Calculated properties

[MACE-MPA-0+D3(BJ) (machine-learned potential)] GaLu3O6 (space group R3): volume = 12 Å³ per atom
[r2SCAN] ordered Mg₀.₄Cd₀.₆Te (space group Cm), neutral vacancy on the Te sublattice (VTe) (site 3 of 5), supercell size: 30 atoms: calculated widest gap near the Fermi level = 1.251 eV, calculated gap between filled and empty levels = 1.251 eV; vs experiment: Mg0.4Cd0.6Te (alloy, F-43m): band gap 2.35 eV (film, 5 K)
[PBE] HgK₄P₂ (space group R-3m), neutral P-on-Hg antisite (PHg), supercell size: 28 atoms: calculated widest gap near the Fermi level = 0.613 eV, calculated gap between filled and empty levels = 0.285 eV
[PET-MAD-S 1.6+D3(BJ) (machine-learned potential)] ZnPbSe₂ (space group R3m), 2D sheet, 4 monolayers: cleavage energy = 0.3 J/m²